Simulation summary

Task: estimate the hybrid DFT (HSE06) result for KFeTe2 (C2/c) (+1.5% biaxial strain in the (010) plane).
Answer: net magnetic moment μ 0.00 μB/atom

Q: What does PBE+D3(BJ) give for InGaNAs (P3m1, #156) (+2% uniaxial strain along [0001])?
A: The V/N is 19.5 A^3/atom.

Q: What does PET-OMAD-S (machine-learned potential) give for BaSrHgAs$_{2}$ (P3m1, #156)?
A: The V/N is 29.8 A^3/atom.

Task: estimate the LDA (VWN) result for MoReS$_{2}$Se$_{2}$ (P3m1, #156).
Answer: N(E$_{F}$) 0.511 states/eV per atom

Q: What does DFT (PBE) give for Pd$_{3}$Bi$_{2}$AlI$_{2}$ (I-4m2, #119)?
A: The density of states N(E) averaged over approximately E$_{F}$ ± 0.2 eV is 0.379 states/eV per atom.

Q: What does DFT (PBE) give for Ba$_{2}$RuNbO$_{6}$ (P4/mmm, #123) (+1.6% biaxial strain in the (110) plane)?
A: The net magnetic moment μ is 0.13 μB/atom.

Q: What does r²SCAN+rVV10 give for BaFe$_{2}$SnO$_{6}$ (R3, #146)?
A: The calculated direct gap E$_{g}$,dir is 1.442 eV.

Q: What does DFT (PBEsol) give for SbTe2I (Pmma)?
A: The calculated VBM–CBM gap is 0.00 eV.

Q: What does DFT (PBE) give for AlCo$_{3}$ (P-6m2, #187)?
A: The Drude plasma energy ħω_p along the c axis is 4.495 eV, the direction-averaged ρλ is 9.635 10⁻¹⁶ Ω m², the bulk resistivity × MFP, basal plane is 7.949 10⁻¹⁶ Ω m² and the ρ$_{0}$ × λ (∥ c) is 16.73 10⁻¹⁶ Ω m².

Q: What does r²SCAN+D3(BJ) give for K$_{2}$ClBr (R-3m, #166) (+1% biaxial strain in the (0001) plane) (remark: doubtful)?
A: The hole effective mass (harmonic mean over directions) is 1.791 m_0.

Task: estimate the MACE-MPA-0 (machine-learned potential) result for NaLiTa$_{2}$O$_{6}$ (Pmm2, #25).
Answer: V/N 12.7 A^3/atom

Q: What does DFT-LDA give for hcp aluminum?
A: The V/N is 16.0 A^3/atom.
In experiments on Al (Fm-3m), the volume is 16.41 Å³/atom (diffraction).

Q: What does DFT (PBEsol) give for seifertite (silica) (Pbcn, #60)?
A: The V/N is 7.7 A^3/atom.
Experiment gives SiO2 (P3121) a volume of 12.62 Å³/atom (diffraction).

Task: estimate the DFT (PBE) result for Ge7S3Se4 (R3m) (R3m order with 14% unlike pairs).
Answer: V/N 22.8 A^3/atom

Task: estimate the DFT (r2SCAN) result for Mn3P2O10 (P21/c).
Answer: largest on-site spin moment 3.830 Bohr magnetons

Task: estimate the DFT (PBEsol) result for LiLu$_{4}$ScS$_{8}$ (F-43m, #216).
Answer: effective mass of electrons 0.53 m_0

Q: What does mBJ give for Na4Mg2SeS3 (Fmm2) (+4.5% uniaxial strain along [010])?
A: The calculated direct gap E$_{g}$,dir is 4.533 eV.

Q: What does PW91 give for silver carbonate (C2/m, #12) (remark: doubtful)?
A: The hole effective mass (harmonic mean over directions) is 1.368 m_0.

Q: What does rev-vdW-DF2 give for Ga$_{2}$B$_{2}$N$_{3}$As (P-6m2, #187)?
A: The ΔH$_{f}$ is 0.27 eV atom⁻¹.

Q: What does PBE+U give for CaGd3Pt2Si6 (P6/mmm)?
A: The cell parameter a is 9.438 Å and the c-axis lattice parameter is 4.182 Å.

Q: What does PET-OMat-S (machine-learned potential) give for IrPt$_{2}$NiSi$_{4}$ (Pm, #6) (-1.5% biaxial strain in the (001) plane)?
A: The V/N is 14.1 A^3/atom.

Task: estimate the DFT (r2SCAN) result for SiGe (Pmma, #51) (remark: without LO-TO splitting).
Answer: highest-frequency Γ mode without LO–TO splitting 487 cm⁻¹
As measured, Si0.5Ge0.5 (diamond-type random alloy, Fd-3m) has a highest zone-centre phonon of 490 cm⁻¹ (film, 300 K, Raman scattering).

Task: estimate the DFT (PBE) result for AuMnV$_{2}$O$_{7}$ (C2, #5).
Answer: mass per unit volume 5.264 g cm⁻³, mean distance to the closest neighbouring atom 1.781 Å, cell parameter a 7.519 Å, lattice parameter b 8.086 Å, c-axis lattice parameter 5.123 Å and β (conventional cell) 109.3 degrees

Task: estimate the DFT (PBEsol) result for beta-silicon nitride (P6$_{3}$/m, #176) (started as P63/m).
Answer: E − E(P31c) -0.40 meV atom⁻¹

Q: What does revPBE give for Hg$_{3}$S$_{2}$Se (Cm, #8)?
A: The energy relative to the Imm2 ordering is 1.861 meV atom⁻¹.

Q: What does SevenNet-l3i5 (machine-learned potential) give for ZnSnO$_{2}$ (Imma, #74) (at 4 GPa)?
A: The V/N is 16.0 A^3/atom.

Task: estimate the DFT-LDA result for CdMgTe$_{2}$ (P3m1, #156).
Answer: effective mass of electrons 0.11 m_0

Q: What does r²SCAN+D3(BJ) give for Sr4RhSbO8 (C2/m) (+1.5% uniaxial strain along [010])?
A: The calculated VBM–CBM gap is 0.35 eV.

Q: What does WC give for CuGaOSe (R3m, #160) (at 1.5 GPa)?
A: The density of states N(E) averaged over approximately E$_{F}$ ± 0.2 eV is 0.412 states/eV per atom and the average Fermi velocity is 3.023 10⁵ m/s.

Q: What does DFT (PBEsol) give for CsVBr$_{3}$ (P6$_{3}$/mmc, #194) (+4.5% biaxial strain in the (10-10) plane, other dimensions held) (remark: not the ground state)?
A: The mean distance to the closest neighbouring atom is 2.846 Å, the shortest Cs–neighbor distance in the first coordination shell is 3.743 Å and the distance from Cs to its farthest first-shell neighbor is 4.124 Å.

Q: What does MACE-MPA-0+D3(BJ) (machine-learned potential) give for titanium orthosilicate (Cmmm, #65) (-2.25% uniaxial strain along [100], other dimensions held)?
A: The elastic strain energy is 8.092 meV atom⁻¹ and the uniaxial stress (+ tensile, − compressive) is -13.03 GPa.

Task: estimate the DFT (r2SCAN) result for TlGaBi2 (P4/mmm) (remark: doubtful).
Answer: average Fermi velocity 6.910 10⁵ m/s